Calculated properties

[MACE-MPA-0 (machine-learned potential)] orthorhombic Co2IrAg intermetallic in Pmm2, no. 25: shear modulus (Hill average) = 62.15 GPa, Young's modulus (Hill average) = 163.6 GPa, Poisson's ratio (Hill average) = 0.317, longitudinal speed of sound in a polycrystal = 4.304 km/s, transverse speed of sound in a polycrystal = 2.230 km/s, elastic Debye temperature = 309.2 K
[SevenNet-0 (machine-learned potential)] BaTiO2S in Pm: shear modulus (Hill average) = 27.85 GPa, Young's modulus (Hill average) = 72.93 GPa, Poisson's ratio (Hill average) = 0.309, longitudinal speed of sound in a polycrystal = 4.726 km/s, transverse speed of sound in a polycrystal = 2.484 km/s, elastic Debye temperature = 313.6 K
[revTPSS] tetragonal PbSnSTe in P4/mmm, no. 123: shear modulus (Hill average) = 26.55 GPa, Young's modulus (Hill average) = 67.25 GPa, elastic constant C11 = 83.16 GPa, elastic constant C12 = 52.92 GPa, elastic constant C13 = 6.59 GPa, elastic constant C33 = 133.5 GPa
[SevenNet-l3i5 (machine-learned potential)] orthorhombic ScInTe2H2 in Pmm2, no. 25 (remark: doubtful: it relaxed to a cell whose proportions differ from the given one's by over 8%): shear modulus (Hill average) = 14.17 GPa, Young's modulus (Hill average) = 38.80 GPa
[PET-OMat-S (machine-learned potential)] GaRu2Al in Fm-3m, on the lattice of GaNi2Al: shear modulus (Hill average) = 145.5 GPa, Young's modulus (Hill average) = 382.9 GPa, elastic constant C11 = 482.4 GPa, elastic constant C12 = 279.0 GPa, elastic constant C44 = 184.9 GPa, Poisson's ratio (Hill average) = 0.316
[MACE-MPA-0+D3(BJ) (machine-learned potential)] monoclinic Mg4GeSnO8 in P2/m, no. 10: shear modulus (Hill average) = 90.08 GPa, Young's modulus (Hill average) = 223.8 GPa, Poisson's ratio (Hill average) = 0.242, longitudinal speed of sound in a polycrystal = 7.527 km/s, transverse speed of sound in a polycrystal = 4.392 km/s, elastic Debye temperature = 660.6 K
[PET-OMAD-S (machine-learned potential)] rhombohedral ordered InP0.4As0.6 in R3m, no. 160: shear modulus (Hill average) = 27.03 GPa, Young's modulus (Hill average) = 70.04 GPa, elastic constant C11 = 100.2 GPa, elastic constant C12 = 39.04 GPa, elastic constant C13 = 31.97 GPa, elastic constant C33 = 107.0 GPa
[EAM (force field)] B2 AlNi in Pm-3m: shear modulus (Hill average) = 24.29 GPa, Young's modulus (Hill average) = 67.38 GPa, elastic constant C11 = 104.1 GPa, elastic constant C12 = 97.25 GPa, elastic constant C44 = 65.40 GPa, Poisson's ratio (Hill average) = 0.387 [experiment: shear modulus 71.5 GPa (polycrystal, 295 K), Young's modulus 206 GPa (B2), C11 211.5 GPa (B2), C12 137 GPa, C44 112 GPa (B2, single crystal, 298 K), Poisson's ratio 0.313 (298 K)]
[SevenNet-l3i5 (machine-learned potential)] InCuSn2 in Pmma: shear modulus (Hill average) = 7.32 GPa, Young's modulus (Hill average) = 20.48 GPa
[CHGNet 0.3.0 (machine-learned potential)] orthorhombic barium iron niobium oxide (Ba2FeNbO6) in Amm2, no. 38: shear modulus (Hill average) = 55.29 GPa, Young's modulus (Hill average) = 143.5 GPa, Poisson's ratio (Hill average) = 0.298, longitudinal speed of sound in a polycrystal = 5.592 km/s, transverse speed of sound in a polycrystal = 3.002 km/s, elastic Debye temperature = 413.5 K
[MACE-MPA-0 (machine-learned potential)] orthorhombic MnRuPtPd intermetallic in Pmmm, no. 47 (remark: not the ground state): shear modulus (Hill average) = 95.96 GPa, Young's modulus (Hill average) = 248.0 GPa, Poisson's ratio (Hill average) = 0.292, longitudinal speed of sound in a polycrystal = 5.027 km/s, transverse speed of sound in a polycrystal = 2.724 km/s, elastic Debye temperature = 369.5 K
[GFN1-xTB (tight binding)] rhombohedral ordered Sn0.25Si0.75 in R-3m, no. 166: shear modulus (Hill average) = 32.68 GPa, Young's modulus (Hill average) = 86.55 GPa, elastic constant C11 = 129.5 GPa, elastic constant C12 = 68.31 GPa, elastic constant C13 = 52.70 GPa, elastic constant C33 = 132.2 GPa
[SevenNet-0 (machine-learned potential)] trigonal Pd6Si2Ge in P3, no. 143 (remark: doubtful: it relaxed to a cell whose proportions differ from the given one's by over 8%): shear modulus (Hill average) = 22.76 GPa, Young's modulus (Hill average) = 65.05 GPa, highest zone-centre vibration of the computed cell = 343.3 cm⁻¹, energy relative to the P-6 order = 14.42 meV/atom, Poisson's ratio (Hill average) = 0.429, longitudinal speed of sound in a polycrystal = 4.399 km/s
[GFN1-xTB (tight binding)] PbSi2N4 in Pm: shear modulus (Hill average) = 56.92 GPa, Young's modulus (Hill average) = 147.9 GPa
[MACE-MPA-0 (machine-learned potential)] rock-salt AgCl in Fm-3m: shear modulus (Hill average) = 4.77 GPa, Young's modulus (Hill average) = 13.80 GPa, elastic constant C11 = 47.21 GPa, elastic constant C12 = 40.37 GPa, elastic constant C44 = 5.97 GPa, Poisson's ratio (Hill average) = 0.446 [experiment: shear modulus 7.1 GPa, Young's modulus 19.99 GPa (single crystal), C11 60.1 GPa (single crystal, 293 K, ultrasonic), C12 36 GPa (NaCl structure), C44 6.2 GPa (295 K), Poisson's ratio 0.414 (isotropic average of measured elastic constants)]
[PET-MAD-S 1.6 (machine-learned potential)] rhombohedral tin zinc selenide (SnZnSe2) in R-3m, no. 166: shear modulus (Hill average) = 22.88 GPa, Young's modulus (Hill average) = 61.23 GPa, elastic constant C11 = 91.82 GPa, elastic constant C12 = 52.15 GPa, elastic constant C13 = 44.95 GPa, elastic constant C33 = 100.6 GPa